trinickel tetrasulfide [No. 141], chromium substituting for nickel (4-fold site), 1 out of 12 by DFT (PBEsol) → substitutional energy 0.04 eV
Ti₂Co₃Ga(101̄0) [No. 164], 3.5 Å thin film by DFT (r2SCAN) (remark: doubtful) → surface energy per unit area 2.58 J/m2
face-centered cubic gold by DFT (PBEsol) → V/N 17.0 A^3/atom; vs experiment: volume 16.96 Å³/atom (diffraction)
SrHOCl [P63mc], (11-20) surface, 10.3 Å film by DFT (PBEsol) → surface energy per unit area 0.48 J/m2
BaAuSbTe₃(010) [No. 11], 4.4 Å thin film by hybrid DFT (HSE06) → computed min. direct gap 1.449 eV
Pt₂Cu(001) [No. 139], 22.3 Å thin film by DFT (PBEsol) → surface energy per unit area 2.19 J/m2
CeCu₂Si₂, slab model of the (100) surface, approximately 8 Å thick, with Y on the outermost Ce sites by hybrid DFT (HSE06) → computed band gap Eg 0.00 eV
full-Heusler TiMn2Ge [Fm-3m], (110) surface, 8.2 Å film by BEEF-vdW (remark: doubtful) → net magnetic moment μ 0.71 μ_B/atom
tetragonal sodium borohydride [No. 137] by DFT (PBEsol) → computed min. direct gap 6.061 eV
Y2Sc2O [P4/mmm], Zr substituting for Sc (12-fold site), 1 in 12 by MS1 → N(E) within ~0.4 eV of EF 1.019 states/eV per atom
VAl₂Cl₈ [No. 15], neutral vanadium interstitial, supercell size: 44 atoms by rVV10 → total spin moment ms of the cell 11 μ_B, largest on-site spin moment 2.552 μ_B
SrPd₂Sb₂ [No. 129] by HSEsol → computed band gap Eg 0.00 eV; vs experiment: band gap 0 eV (CaBe2Ge2 type, a metal, no gap)
Hg₂STe(110) [No. 122], 8.8 Å thin film by PBEsol+D3(BJ) → valence band maximum below the vacuum level 5.22 eV
YClBr2 [C2/m], sheet, 1 layer by PET-OMat-S+D3(BJ) (machine-learned potential) → E_f -2.28 eV atom⁻¹
Na₂CrF₄(010) [No. 14], 18.7 Å thin film by PBEsol+DMFT → largest local d moment surviving at long times in the paramagnet 3.924 μ_B, maximum equal-time d-shell moment 3.951 μ_B
LiUFe₄P₄ [No. 65] by WC → N(E) within ~0.4 eV of EF 0.869 states/eV per atom